DFT results

SrAg₂SiS₄ in I222 by DD-r²SCANH with spin-orbit coupling => excess of the smallest direct bandgap over the fundamental bandgap at the DD-r2SCANH level 0.35 eV
CaGe(BO3)2 in R-3 by r²SCAN => shear modulus 75 GPa, Young's modulus 192 GPa
Ga₃Se in R3̄m by r²SCAN+rVV10 => net spin moment 0.0 μB/atom
Co₂WAl in Fm3̄m by the RPA on formation and cohesion (on r²SCAN's orbitals) => RPA atomization energy per atom 5.10 eV per atom
LaPdSb₂ in P4/nmm by rev-vdW-DF2 => formation enthalpy -0.9 eV per atom
Gd₃CuO₆ in P1̄ by r²SCAN+U+rVV10 => formation enthalpy -3.0 eV per atom
ADP (ammonium dihydrogen phosphate) in I4̄2d by diffusion Monte Carlo on cohesion (with LDA's fixed nodes) => DMC cohesive energy 4.08 eV per atom
Ga-1212 (Sr₂YCu₂GaO₇) by r²SCAN => net spin moment 0.0 μB/atom
Mg₈Mn₃O₁₁ in R3̄m by r²SCAN+U => largest atom-resolved magnetic moment 4.24 Bohr magnetons, μ_0M_s 0.00 T, energy of the lowest non-ferromagnetic order relative to the ferromagnetic state -48 meV per magnetic atom
Sc₃SbTe₃ in Pmmm by r²SCAN => ρ 5.28 g/cm^3, decomposition energy (negative if stable) 40 meV/atom, cohesive energy 4.36 eV per atom, N(E_F) 0.06 per eV per atom
Ag₂PdO₂ in Immm by r²SCAN => formation enthalpy -0.3 eV per atom
ordered Mg₀.₅Cd₀.₅SiP₂(103) in I4̄ by r²SCAN => surface formation energy 1.0 J/m²
strontium dialuminate in C2/c by diffusion Monte Carlo on cohesion (with LDA's fixed nodes, against r²SCAN) => DMC correction to the cohesive energy 0.02 eV per atom
LaPd2Ga3 in P6/mmm, compare: mixture by BEEF-vdW against the same mixture relaxed again => E(compound) − E(competing-phase mixture) in BEEF-vdW 17 meV/atom
Ti₃Fe in Fm3̄m by r²SCAN => atomic volume 16 Å^3/atom
cubic lithium bismuthide by HSE => theoretical direct band gap 1.55 eV, bandgap calculated with spin–orbit coupling (SOC) 0.20 eV; vs observed: band gap = 0.7 eV (thermal gap)
CuMnO2 in C2/m by r²SCAN+U => shear modulus 44 GPa, Young's modulus 117 GPa
MnRhGe in Ima2 by r²SCAN => shear modulus 64 GPa, Young's modulus 168 GPa
BeTe in F-43m by SCAN => ρ 5.04 g/cm^3; vs observed: density = 5.09 g/cm³
Hf₂MoIr in Fm3̄m by r²SCAN => atomic volume 17 Å^3/atom
Ni4Cd in I4/m by r²SCAN => largest atom-resolved magnetic moment 0.64 Bohr magnetons, μ_0M_s 0.44 T, magnitude of the spin polarization at the Fermi level 65 %, energy of the lowest non-ferromagnetic order relative to the ferromagnetic state 16 meV per magnetic atom
Sr3Ni7N4 in Immm by r²SCAN (remark: the magnetic order is undecided) => net spin moment 0.1 μB/atom
SrCaMgP₂(011) in Cmc2₁ by r²SCAN => surface formation energy 0.9 J/m²
Zn3Al2S6 in R3 by G0W0@r²SCAN, before the exciton => theoretical G0W0 band gap without excitonic effects 4.20 eV
Mg₂Ni₂H₅ in P4/mmm by GGA-PBEsol => net spin moment 0.0 μB/atom
zinc telluride by HSE => frequency of the most intense Raman mode above 50 cm⁻¹ calculated with HSE06 174 cm⁻¹, dS/dΩ of the strongest Raman line with ω > 50 cm⁻¹ (HSE06) 5.0 10⁻⁹ per cm and steradian, total Raman scattering efficiency above 50 cm⁻¹ (HSE06, LO modes excluded) 5.0 10⁻⁹ per cm and steradian, fraction of the total integrated Raman intensity in the strongest peak (HSE06) 100 %, ω_max(Γ) in HSE06 without LO-TO splitting 174 cm⁻¹; vs observed: highest zone-centre phonon = 177 cm⁻¹ (zinc blende, single crystal, 300 K, off-resonance Raman)
hexagonal cadmium telluride(101̄0) in P6₃mc by r²SCAN+rVV10 => ionization potential 5.5 eV; vs observed: CdTe (F-43m): ionisation energy = 5.9 eV (sum of gap and electron affinity)
Sc₃Rh₄Cd in R3̄m by r²SCAN => net spin moment 0.0 μB/atom
Ti₂NbSi in P4₂/n by r²SCAN => atomic volume 16 Å^3/atom
Zr₃Co₈Cu in R3m, no spin by r²SCAN => formation enthalpy 0.0 eV per atom
ZnBeSe₂ in I4̄2d by AFQMC on cohesion (against r²SCAN) => AFQMC correction to the cohesive energy 0.00 eV per atom
SrGa₄O₇ in C2/c by r²SCAN => formation enthalpy -2.3 eV per atom